Cu2SrO2 (I4_1/amd) by DFT-HSE06 → a-axis length 5.498 angstrom, c lattice constant 9.834 angstrom, mass per unit volume 5.513 g/cm3, mean NN distance 1.968 angstrom; vs lab value: a = 5.48, c = 9.82 Å, density = 5.54 g/cm³ (single crystal, X-ray density, X-ray diffraction)
NiCo4Fe5 (P4/m) by DFT-PBEsol → a-axis length 6.231 angstrom, c lattice constant 2.822 angstrom, mass per unit volume 8.694 g/cm3, mean NN distance 2.416 angstrom, distance from cobalt to the closest atom in its first coordination shell 2.412 angstrom, longest Co bond length in the first coordination shell 2.430 angstrom
WMoN2 (P-6m2), pressurized to 10 GPa by DFT-r2SCAN → a-axis length 2.834 angstrom, c lattice constant 17.14 angstrom, mass per unit volume 12.86 g/cm3, mean NN distance 2.161 angstrom, distance from molybdenum to the closest atom in its first coordination shell 2.162 angstrom, longest Mo bond length in the first coordination shell 2.204 angstrom
CoPt4 (I4/mmm) by DFT-PBEsol → a-axis length 2.721 angstrom, c lattice constant 19.17 angstrom, mass per unit volume 19.64 g/cm3, mean NN distance 2.648 angstrom, distance from cobalt to the closest atom in its first coordination shell 2.599 angstrom, longest Co bond length in the first coordination shell 2.721 angstrom
IrErSi3 (I4mm) by DFT-PBEsol → a-axis length 4.134 angstrom, c lattice constant 9.798 angstrom, mass per unit volume 8.799 g/cm3, mean NN distance 2.472 angstrom, distance from iridium to the closest atom in its first coordination shell 2.316 angstrom, longest Ir bond length in the first coordination shell 2.346 angstrom
Au4MgP2 (P4_2/mnm) by DFT-PBEsol → a-axis length 7.871 angstrom, c lattice constant 4.054 angstrom, mass per unit volume 11.56 g/cm3, mean NN distance 2.411 angstrom
Co4VHf3 (P4/mmm) by DFT-PBEsol → a-axis length 3.070 angstrom, c lattice constant 12.13 angstrom, mass per unit volume 11.95 g/cm3, mean NN distance 2.629 angstrom, distance from vanadium to the closest atom in its first coordination shell 2.536 angstrom, longest V bond length in the first coordination shell 2.536 angstrom
NpAsTe (P4/nmm), +2% axial strain in the [001] direction by DFT-PBEsol → a-axis length 4.031 angstrom, c lattice constant 8.868 angstrom, mass per unit volume 10.13 g/cm3, mean NN distance 2.964 angstrom, distance from arsenic to the closest atom in its first coordination shell 2.850 angstrom, longest As bond length in the first coordination shell 2.987 angstrom; vs lab value: unstrained NpAsTe (ZrSiS type, P4/nmm): a = 4.23, c = 8.982 Å
SnMg3Si2O8 (C2/m) by DFT-HSE06 → a-axis length 11.78 angstrom, lattice constant b 5.826 angstrom, c lattice constant 4.952 angstrom, mass per unit volume 3.687 g/cm3, mean NN distance 1.779 angstrom, angle between the a and c axes of the conventional cell 95.16 °
Pd6FeHf (P4/mmm) by DFT-PBEsol → a-axis length 3.896 angstrom, c lattice constant 7.774 angstrom, mass per unit volume 12.29 g/cm3, mean NN distance 2.726 angstrom, distance from hafnium to the closest atom in its first coordination shell 2.755 angstrom, longest Hf bond length in the first coordination shell 2.787 angstrom
Mg2PbSe2Te (Immm), +2.25% axial strain in the [001] direction by DFT-HSE06 → a-axis length 4.032 angstrom, lattice constant b 6.097 angstrom, c lattice constant 12.69 angstrom, mass per unit volume 5.761 g/cm3, mean NN distance 2.793 angstrom, distance from magnesium to the closest atom in its first coordination shell 2.667 angstrom
In3GaN3Sb (P3m1), +0.5% uniaxial strain along [0001] by r2SCAN+rVV10 → a-axis length 3.361 angstrom, c lattice constant 15.09 angstrom, mass per unit volume 6.502 g/cm3, mean NN distance 2.163 angstrom, distance from nitrogen to the closest atom in its first coordination shell 1.923 angstrom, longest N bond length in the first coordination shell 2.212 angstrom
SrPb4Te5 (R-3m), biaxially strained by +0.8% in the (0001) plane by DFT-r2SCAN → a-axis length 4.687 angstrom, c lattice constant 56.55 angstrom, mass per unit volume 7.197 g/cm3, mean NN distance 3.292 angstrom, distance from strontium to the closest atom in its first coordination shell 3.343 angstrom, longest Sr bond length in the first coordination shell 3.343 angstrom
Ga3In5As5Sb3 (R3m), biaxially strained by -1.2% in the (0001) plane by DFT-r2SCAN → a-axis length 4.278 angstrom, c lattice constant 85.83 angstrom, mass per unit volume 5.577 g/cm3, mean NN distance 2.599 angstrom, distance from arsenic to the closest atom in its first coordination shell 2.459 angstrom, longest As bond length in the first coordination shell 2.657 angstrom
WVTa4 (C2/m) by DFT-r2SCAN → a-axis length 10.30 angstrom, lattice constant b 3.222 angstrom, c lattice constant 6.451 angstrom, mass per unit volume 15.64 g/cm3, mean NN distance 2.759 angstrom, angle between the a and c axes of the conventional cell 108.1 °
HgZn7Se7Te (P3m1), +1% axial strain in the [0001] direction by DFT-HSE06 → a-axis length 4.092 angstrom, c lattice constant 27.29 angstrom, mass per unit volume 5.619 g/cm3, mean NN distance 2.500 angstrom, distance from zinc to the closest atom in its first coordination shell 2.470 angstrom, longest Zn bond length in the first coordination shell 2.668 angstrom
Hf4ZrRh (P4/mmm), +1% uniaxial strain along [001] by DFT-r2SCAN → a-axis length 3.211 angstrom, c lattice constant 12.05 angstrom, mass per unit volume 12.13 g/cm3, mean NN distance 2.964 angstrom, distance from rhodium to the closest atom in its first coordination shell 2.807 angstrom, longest Rh bond length in the first coordination shell 2.807 angstrom
Fe2In3 (P-3m1), -1% biaxial strain in the (0001) plane by DFT-PBEsol → a-axis length 4.390 angstrom, c lattice constant 5.368 angstrom, mass per unit volume 8.454 g/cm3, mean NN distance 2.574 angstrom, distance from indium to the closest atom in its first coordination shell 2.569 angstrom, longest In bond length in the first coordination shell 3.236 angstrom
MoTiGe (Pnma), +2% axial strain in the [010] direction by DFT-r2SCAN → a-axis length 6.734 angstrom, lattice constant b 3.466 angstrom, c lattice constant 8.187 angstrom, mass per unit volume 7.525 g/cm3, mean NN distance 2.574 angstrom, distance from germanium to the closest atom in its first coordination shell 2.536 angstrom
SnCdPb3Te5 (R3m), biaxially strained by -0.8% in the (0001) plane by DFT-r2SCAN → a-axis length 4.498 angstrom, c lattice constant 55.94 angstrom, mass per unit volume 7.577 g/cm3, mean NN distance 3.171 angstrom, distance from cadmium to the closest atom in its first coordination shell 3.077 angstrom, longest Cd bond length in the first coordination shell 3.081 angstrom
Rb2ZrClBr5 (I4mm) by DFT-HSE06 → a-axis length 7.692 angstrom, c lattice constant 10.72 angstrom, mass per unit volume 3.649 g/cm3, mean NN distance 2.852 angstrom
C8H7NO2 (P2_1) by HSE06+D3 → a-axis length 4.324 angstrom, lattice constant b 6.905 angstrom, c lattice constant 11.76 angstrom, mass per unit volume 1.421 g/cm3, mean NN distance 1.130 angstrom, angle between the a and c axes of the conventional cell 97.01 °
MoV2CrN4 (P-3m1), biaxially strained by +2% in the (0001) plane by DFT-r2SCAN → a-axis length 2.810 angstrom, c lattice constant 10.60 angstrom, mass per unit volume 7.002 g/cm3, mean NN distance 2.081 angstrom, distance from vanadium to the closest atom in its first coordination shell 2.068 angstrom, longest V bond length in the first coordination shell 2.070 angstrom
Nb2CoLaO7Br (P4/mmm), biaxially strained by -1.5% in the (001) plane by DFT-r2SCAN → a-axis length 3.829 angstrom, c lattice constant 11.99 angstrom, mass per unit volume 5.437 g/cm3, mean NN distance 2.051 angstrom, distance from bromine to the closest atom in its first coordination shell 2.708 angstrom, longest Br bond length in the first coordination shell 2.708 angstrom
Cu2Co5Ru (P-6m2) by DFT-PBEsol → a-axis length 2.511 angstrom, c lattice constant 16.39 angstrom, mass per unit volume 9.700 g/cm3, mean NN distance 2.454 angstrom, distance from cobalt to the closest atom in its first coordination shell 2.412 angstrom, longest Co bond length in the first coordination shell 2.533 angstrom
CdCr2C (Cm), spiral order, spins rotating in 120° steps by DFT-PBEsol → a-axis length 4.966 angstrom, lattice constant b 2.868 angstrom, c lattice constant 6.914 angstrom, mass per unit volume 7.935 g/cm3, mean NN distance 2.171 angstrom
Bi5Ir2O12 (C2/m) by DFT-PBEsol → a-axis length 12.64 angstrom, lattice constant b 6.157 angstrom, c lattice constant 7.324 angstrom, mass per unit volume 9.859 g/cm3, mean NN distance 2.166 angstrom, angle between the a and c axes of the conventional cell 106.7 °
ZrSe3 (Cmcm), pressurized to 4 GPa by r2SCAN+D3(BJ) → a-axis length 5.294 angstrom, lattice constant b 18.29 angstrom, c lattice constant 3.697 angstrom, mass per unit volume 6.090 g/cm3, mean NN distance 2.537 angstrom, distance from zirconium to the closest atom in its first coordination shell 2.713 angstrom
lonsdaleite Ge, biaxially strained by +1.5% in the (11-20) plane by DFT-r2SCAN → a-axis length 4.036 angstrom, c lattice constant 6.704 angstrom, mass per unit volume 5.155 g/cm3, mean NN distance 2.466 angstrom, distance from germanium to the closest atom in its first coordination shell 2.466 angstrom, longest Ge bond length in the first coordination shell 2.499 angstrom; vs lab value: Ge (P63/mmc): a = 3.986, c = 6.577 Å (nanostructure, synchrotron X-ray diffraction); unstrained Ge (diamond, Fd-3m): density = 5.32 g/cm³ (298 K)
Mg4Se3S (P-43m) by DFT-PBEsol → a-axis length 5.864 angstrom, mass per unit volume 3.016 g/cm3, mean NN distance 2.505 angstrom
Zn2PdY3 (P4/mmm) by DFT-r2SCAN → a-axis length 3.547 angstrom, c lattice constant 10.58 angstrom, mass per unit volume 6.286 g/cm3, mean NN distance 3.050 angstrom
NiCu10Al3 (P3m1), at 4 GPa by DFT-r2SCAN → a-axis length 2.600 angstrom, c lattice constant 28.24 angstrom, mass per unit volume 7.783 g/cm3, mean NN distance 2.507 angstrom, distance from copper to the closest atom in its first coordination shell 2.471 angstrom, longest Cu bond length in the first coordination shell 2.600 angstrom